DFT results

NaV<sub>6</sub>Au<sub>2</sub>O<sub>12</sub> (P-3) | PBE+U | calculated gap between filled and empty bands at the mesh's k-points, which can be wider than the band gap (0 if under 0.1 eV): 0.00 eV
RuFe<sub>2</sub>Ni (P4/mmm), uniaxial strain ε = +3% along [001] | RPBE | calculated band gap: 0.00 eV
Ta2W2S5Se3 (Cm), +4.5% biaxial strain in the (100) plane | optB88-vdW | volume: 21.9 Å³/atom
TaCo2Sn (Fm-3m) | PBEsol (remark: without LO-TO splitting) | top optical phonon: 202 cm-1
ruthenium tribromide (P6<sub>3</sub>/mcm), under biaxial strain of +1.2% in the (0001) plane | r²SCAN+D3(BJ) | density of states within about 0.2 eV of the Fermi level: 0.705 states/eV per atom | energy relative to the unstrained cell: 0.480 meV/atom | mean in-plane stress, positive in tension: 0.355 GPa
Be<sub>2</sub>RuPt (P4/mmm), at 4 GPa | r²SCAN+rVV10 | lowest optical phonon at the zone centre (negative if imaginary): 119.4 cm⁻¹
MgTaNbO<sub>6</sub> (P-42<sub>1</sub>m), -2.4% axial strain along [001] at fixed cross-section | optB86b-vdW | calculated band gap: 2.48 eV
Mg<sub>5</sub>ZnO<sub>6</sub> (C2/m) | PBEsol+U | volume: 9.3 Å³/atom
hexagonal Mg<sub>2</sub>Ni, (11-20) plane strained biaxially by +2.4%, remaining dimensions unchanged | EAM (force field) (remark: doubtful: it relaxed to a cell whose proportions differ from the given one's by over 8%) | energy relative to the unstrained cell: 8.100 meV/atom | mean in-plane stress, positive in tension: 2.628 GPa
Sc<sub>3</sub>PbC (Pm-3m) | PET-OMat-S (machine-learned potential) | longitudinal speed of sound in a polycrystal: 5.649 km/s | transverse speed of sound in a polycrystal: 3.512 km/s | elastic Debye temperature: 431.9 K
ZrMoSiGe (P4/mmm) | PET-OMAD-S (machine-learned potential) | bulk modulus: 153 GPa
Sc<sub>2</sub>Pb (P6<sub>3</sub>/mmc) | PBE | density: 6.946 g/cm³ | mean distance to the nearest neighbour: 3.014 Å | lattice constant a: 5.124 Å | lattice constant c: 6.248 Å | mean distance from the Pb site to its 11 nearest neighbours: 3.200 Å
tantalum mononitride (P6<sub>3</sub>/mmc) | r2SCAN | volume: 10.8 Å³/atom; vs lab value: TaN (P6/mmm): volume 11.28 Å³/atom (diffraction)
B2 RuGa (Pm-3m), cell parameters taken from RuAl | PBE | density of states within about 0.2 eV of the Fermi level: 0.884 states/eV per atom | mean Fermi velocity: 4.851 10⁵ m/s
Na<sub>5</sub>MnO<sub>5</sub> (C2/c), spins antiparallel between neighbouring (001) planes | PBEsol | density: 2.914 g/cm³ | mean distance to the nearest neighbour: 1.997 Å
europium dihydride (Fm-3m) | PBEsol | volume: 13.7 Å³/atom; vs lab value: EuH2 (Pnma): volume 14.20 Å³/atom (diffraction)
Rh2O3(II)-type indium sesquioxide | LDA | mean electron mass: 0.13 m_e; vs lab value: In2O3 (Ia-3): electron mass 0.3 m_e (crystalline)
rock-salt NaCl (Fm-3m), +3% uniaxial strain along [111], other dimensions held | PBEsol | mean distance to the nearest neighbour: 2.825 Å | shortest distance from Cl to its first shell of neighbours: 2.825 Å | longest distance from Cl to its first shell of neighbours: 2.825 Å
AlFeP2S6, ultrathin sheet | PBE | ionization energy: 4.42 eV
Ag<sub>2</sub>MnGeSe<sub>4</sub> (I-42m) | LDA (remark: not the ground state) | largest spin moment on one atom: 3.990 μB
Pb8SeTe7 (C2/m), +1.6% uniaxial strain along [010], other dimensions held | PBE | mean distance to the nearest neighbour: 3.241 Å | shortest distance from Pb to its first shell of neighbours: 3.154 Å | longest distance from Pb to its first shell of neighbours: 3.325 Å
L12 Ni3Pt (Pm-3m) | PBE | lattice constant a: 3.655 Å | density: 12.62 g/cm³ | mean distance to the nearest neighbour: 2.584 Å; vs lab value: a = 3.67 Å (cP4)
Ti<sub>3</sub>Co<sub>3</sub>Ge<sub>2</sub>Si (P-6), under biaxial strain of +2% in the (0001) plane | PBEsol | volume: 13.3 Å³/atom
cadmium tin diphosphide (R3m) | PBEsol | lattice constant a: 4.167 Å | lattice constant c: 20.21 Å | density: 4.805 g/cm³ | mean distance to the nearest neighbour: 2.500 Å; vs lab value: CdSnP2 (chalcopyrite, I-42d): density 4.853 g/cm³ (X-ray)